When Sn2Pd4Ca3 [C2/m, monoclinic] is calculated with SevenNet-l3i5 (machine-learned potential), the shear modulus (Hill average) is 21.16 GPa, the Young's modulus (Hill average) is 57.07 GPa, the Poisson's ratio (Hill average) is 0.349, the longitudinal speed of sound in a polycrystal is 3.817 km/s, the transverse speed of sound in a polycrystal is 1.839 km/s and the elastic Debye temperature is 216.1 K.
We ran MACE-MPA-0 (machine-learned potential) on Co3FeTi12 [C2/m, monoclinic] and found that its shear modulus (Hill average) is 49.75 GPa, its Young's modulus (Hill average) is 132.8 GPa, its highest zone-centre vibration of the computed cell is 219.8 cm⁻¹, its energy of mixing from Ti3Fe and Ti3Co in the Immm structure is 1.179 meV/atom, its Poisson's ratio (Hill average) is 0.335 and its longitudinal speed of sound in a polycrystal is 5.940 km/s.
When SnPb4Se4Te [R-3m, rhombohedral] is calculated with PET-MAD-S 1.6 (machine-learned potential), the shear modulus (Hill average) is 22.37 GPa, the Young's modulus (Hill average) is 57.65 GPa, the elastic constant C11 is 73.65 GPa, the elastic constant C12 is 25.36 GPa, the elastic constant C13 is 37.01 GPa and the elastic constant C33 is 62.90 GPa.
When Au2BaSiS2Se2 [P21212, orthorhombic] is calculated with MACE-MPA-0 (machine-learned potential), the shear modulus (Hill average) is 5.42 GPa, the Young's modulus (Hill average) is 14.65 GPa, the highest zone-centre vibration of the computed cell is 467.4 cm⁻¹, the Poisson's ratio (Hill average) is 0.351, the longitudinal speed of sound in a polycrystal is 2.002 km/s and the transverse speed of sound in a polycrystal is 0.960 km/s.
We ran PET-MAD-S 1.6 (machine-learned potential) on PtSc6Te2 [P-62m, hexagonal] and found that its shear modulus (Hill average) is 36.40 GPa, its Young's modulus (Hill average) is 93.57 GPa, its elastic constant C11 is 111.6 GPa, its elastic constant C12 is 54.63 GPa, its elastic constant C13 is 53.91 GPa and its elastic constant C33 is 105.6 GPa.
When Ba4Pt8AsP3 [C222] is calculated with PET-MAD-S 1.6 (machine-learned potential), the shear modulus (Hill average) is 26.18 GPa, the Young's modulus (Hill average) is 71.48 GPa, the highest zone-centre vibration of the computed cell is 510.5 cm⁻¹, the energy of mixing from BaPt2P and BaPt2As in the I41/amd structure is -1.616 meV/atom, the Poisson's ratio (Hill average) is 0.365 and the longitudinal speed of sound in a polycrystal is 3.734 km/s.
When Nb2O5 [C2/m, monoclinic] is calculated with vdW-DF-cx (remark: doubtful: it relaxed to a cell whose proportions differ from the given one's by over 8%), the shear modulus (Hill average) is 25.60 GPa, the Young's modulus (Hill average) is 67.81 GPa, the Poisson's ratio (Hill average) is 0.324, the longitudinal speed of sound in a polycrystal is 5.138 km/s, the transverse speed of sound in a polycrystal is 2.619 km/s and the elastic Debye temperature is 340.5 K. In the lab, Nb2O5 (P2/m) shows a shear modulus of 58.5 GPa (polycrystal, 295 K, sonic resonance) and a Poisson's ratio of 0.32 (polycrystal, 295 K, sonic resonance). In the lab, Nb2O5 (phase not stated) shows a Young's modulus of 171 GPa (ceramic, 298 K, extrapolated to zero porosity).
When Fr5Br4I [Immm] is calculated with PBEsol, the shear modulus (Hill average) is 5.00 GPa, the Young's modulus (Hill average) is 13.12 GPa, the Poisson's ratio (Hill average) is 0.312, the longitudinal speed of sound in a polycrystal is 1.901 km/s and the transverse speed of sound in a polycrystal is 0.994 km/s.
When Al2Ti7HfN6 [P3m1, trigonal] is calculated with MACE-MPA-0 (machine-learned potential), the shear modulus (Hill average) is 136.3 GPa, the Young's modulus (Hill average) is 335.7 GPa, the elastic constant C11 is 371.1 GPa, the elastic constant C12 is 102.9 GPa, the elastic constant C13 is 135.5 GPa and the elastic constant C33 is 391.2 GPa.
When PoHgSe2 [C2/m, monoclinic] is calculated with PET-MAD-S 1.6+D3(BJ) (machine-learned potential), the shear modulus (Hill average) is 13.90 GPa, the Young's modulus (Hill average) is 36.09 GPa and the Poisson's ratio (Hill average) is 0.298.
When Cd2Si2AsP3 [C2, monoclinic] is calculated with PET-OMAD-S (machine-learned potential), the shear modulus (Hill average) is 36.99 GPa, the Young's modulus (Hill average) is 95.65 GPa, the highest zone-centre vibration of the computed cell is 471.9 cm⁻¹, the energy of mixing from CdSiP2 and CdSiAs2 in the I-42d structure is 1.875 meV/atom, the Poisson's ratio (Hill average) is 0.293 and the longitudinal speed of sound in a polycrystal is 5.408 km/s.
We ran r2SCAN on PtNiTi2Ge2 [P-4m2, tetragonal] and found that its shear modulus (Hill average) is 78.57 GPa, its Young's modulus (Hill average) is 202.9 GPa, its energy of mixing from TiPtGe and TiNiGe in the F-43m structure is 21.06 meV/atom, its Poisson's ratio (Hill average) is 0.291, its longitudinal speed of sound in a polycrystal is 5.617 km/s and its transverse speed of sound in a polycrystal is 3.048 km/s.
When InAgLaMg [F-43m, cubic] is calculated with PET-MAD-S 1.6 (machine-learned potential), the shear modulus (Hill average) is 7.00 GPa, the Young's modulus (Hill average) is 20.11 GPa, the elastic constant C11 is 71.41 GPa, the elastic constant C12 is 44.97 GPa, the elastic constant C44 is 4.44 GPa and the Poisson's ratio (Hill average) is 0.438.
When TiSi3O8 [Immm] is calculated with PBEsol, the shear modulus (Hill average) is 169.8 GPa, the Young's modulus (Hill average) is 421.7 GPa, the energy of mixing from TiO2 and SiO2 in the P42/mnm structure is 67.35 meV/atom, the Poisson's ratio (Hill average) is 0.241, the longitudinal speed of sound in a polycrystal is 10.85 km/s and the transverse speed of sound in a polycrystal is 6.334 km/s.
We ran PET-OMat-S (machine-learned potential) on In3PdIr2Mg3 [P-62m, hexagonal] and found that its shear modulus (Hill average) is 37.29 GPa, its Young's modulus (Hill average) is 99.07 GPa, its elastic constant C11 is 161.9 GPa, its elastic constant C12 is 96.88 GPa, its elastic constant C13 is 66.13 GPa and its elastic constant C33 is 113.1 GPa.
We ran PET-OMat-S (machine-learned potential) on CoCu5Al4 [C2/m] and found that its shear modulus (Hill average) is 53.51 GPa, its Young's modulus (Hill average) is 139.7 GPa, its Poisson's ratio (Hill average) is 0.305, its longitudinal speed of sound in a polycrystal is 5.667 km/s, its transverse speed of sound in a polycrystal is 3.001 km/s and its elastic Debye temperature is 418.9 K.
We ran PBEsol on LiK5Sb2 [R-3m, rhombohedral] and found that its shear modulus (Hill average) is 5.44 GPa, its Young's modulus (Hill average) is 14.43 GPa, its elastic constant C11 is 28.38 GPa, its elastic constant C12 is 12.20 GPa and its elastic constant C13 is 2.87 GPa.
When Hg3Eu [P63/mmc, hexagonal] is calculated with PET-OMat-S (machine-learned potential) (remark: not the ground state), the shear modulus (Hill average) is 3.69 GPa, the Young's modulus (Hill average) is 10.68 GPa, the elastic constant C11 is 39.29 GPa, the elastic constant C12 is 36.59 GPa, the elastic constant C13 is 26.26 GPa and the elastic constant C33 is 47.31 GPa.
When AgBa2 [P-3m1, trigonal] is calculated with SevenNet-l3i5 (machine-learned potential), the shear modulus (Hill average) is 6.12 GPa, the Young's modulus (Hill average) is 17.52 GPa, the elastic constant C11 is 51.95 GPa, the elastic constant C12 is 39.32 GPa, the elastic constant C13 is 55.90 GPa and the elastic constant C33 is 74.19 GPa.
When Al3In3As2Sb4 [Cm, monoclinic] is calculated with PBEsol, the shear modulus (Hill average) is 25.11 GPa, the Young's modulus (Hill average) is 64.65 GPa, the Poisson's ratio (Hill average) is 0.287 and the Vickers hardness (empirical estimate) is 3.791 GPa.
When GaIn2PSb2 [P3m1, trigonal] is calculated with PBEsol, the shear modulus (Hill average) is 25.29 GPa, the Young's modulus (Hill average) is 65.17 GPa, the elastic constant C11 is 87.77 GPa, the elastic constant C12 is 35.87 GPa, the elastic constant C13 is 28.79 GPa and the elastic constant C33 is 99.75 GPa.
We ran MACE-MPA-0 (machine-learned potential) on Zr2IrCo [Cmcm] and found that its shear modulus (Hill average) is 44.44 GPa, its Young's modulus (Hill average) is 120.8 GPa, its Poisson's ratio (Hill average) is 0.359, its longitudinal speed of sound in a polycrystal is 4.462 km/s, its transverse speed of sound in a polycrystal is 2.090 km/s and its elastic Debye temperature is 268.9 K.
We ran r2SCAN on cubic SnSrO3 and found that its shear modulus (Hill average) is 100.8 GPa, its Young's modulus (Hill average) is 251.6 GPa, its elastic constant C11 is 323.3 GPa, its elastic constant C12 is 88.02 GPa, its elastic constant C44 is 90.92 GPa and its Poisson's ratio (Hill average) is 0.248.
We ran PBEsol on Ca2Cs2PSb [P4mm, tetragonal] and found that its shear modulus (Hill average) is 10.98 GPa, its Young's modulus (Hill average) is 27.83 GPa, its elastic constant C11 is 42.85 GPa, its elastic constant C12 is 6.80 GPa, its elastic constant C13 is 12.67 GPa and its elastic constant C33 is 30.49 GPa.
When ZnAgAu2 [R-3m, rhombohedral] is calculated with SevenNet-l3i5 (machine-learned potential), the shear modulus (Hill average) is 13.94 GPa, the Young's modulus (Hill average) is 40.22 GPa, the elastic constant C11 is 118.3 GPa, the elastic constant C12 is 107.4 GPa, the elastic constant C13 is 108.2 GPa and the elastic constant C33 is 209.7 GPa.
When Hg2Au5Pd2 [C2/m, monoclinic] is calculated with PET-OMAD-S (machine-learned potential), the shear modulus (Hill average) is 25.00 GPa, the Young's modulus (Hill average) is 71.08 GPa, the highest zone-centre vibration of the computed cell is 157.1 cm⁻¹, the Poisson's ratio (Hill average) is 0.422, the longitudinal speed of sound in a polycrystal is 3.259 km/s and the transverse speed of sound in a polycrystal is 1.199 km/s.
When Pb3S2Se [C2/c, monoclinic] is calculated with PBEsol, the shear modulus (Hill average) is 31.58 GPa, the Young's modulus (Hill average) is 80.06 GPa, the Poisson's ratio (Hill average) is 0.268, the longitudinal speed of sound in a polycrystal is 3.538 km/s and the transverse speed of sound in a polycrystal is 1.993 km/s.
When SnGeSSe3 [P21/m, monoclinic] is calculated with MACE-MPA-0+D3(BJ) (machine-learned potential), the shear modulus (Hill average) is 18.38 GPa, the Young's modulus (Hill average) is 46.34 GPa and the Poisson's ratio (Hill average) is 0.261.
We ran PET-OMat-S (machine-learned potential) on PtNi3Nb4Si8 [I-42m, tetragonal] and found that its shear modulus (Hill average) is 79.50 GPa, its Young's modulus (Hill average) is 205.1 GPa, its highest zone-centre vibration of the computed cell is 386.6 cm⁻¹, its energy of mixing from NbNiSi2 and NbPtSi2 in the P4/nmm structure is -6.304 meV/atom, its Poisson's ratio (Hill average) is 0.290 and its longitudinal speed of sound in a polycrystal is 6.204 km/s.
When GaIn3La4O12 [P-1, triclinic] is calculated with SevenNet-l3i5 (machine-learned potential), the shear modulus (Hill average) is 56.36 GPa, the Young's modulus (Hill average) is 149.6 GPa, the highest zone-centre vibration of the computed cell is 591.8 cm⁻¹, the energy of mixing from LaInO3 and LaGaO3 in the Pnma structure is 13.63 meV/atom, the Poisson's ratio (Hill average) is 0.327 and the longitudinal speed of sound in a polycrystal is 5.632 km/s.
When InAlScYN4 [P2/m, monoclinic] is calculated with PET-OMat-S+D3(BJ) (machine-learned potential), the shear modulus (Hill average) is 109.0 GPa, the Young's modulus (Hill average) is 273.8 GPa, the highest zone-centre vibration of the computed cell is 618.6 cm⁻¹, the energy of mixing from YSc2InN4 and YAl2InN4 in the P2/m structure is 14.02 meV/atom, the Poisson's ratio (Hill average) is 0.256 and the longitudinal speed of sound in a polycrystal is 7.477 km/s.
We ran PET-OMat-S (machine-learned potential) on Ni2Ru3Mo [Amm2, orthorhombic] and found that its shear modulus (Hill average) is 109.7 GPa, its Young's modulus (Hill average) is 286.9 GPa, its Poisson's ratio (Hill average) is 0.308, its longitudinal speed of sound in a polycrystal is 6.049 km/s, its transverse speed of sound in a polycrystal is 3.183 km/s and its elastic Debye temperature is 448.3 K.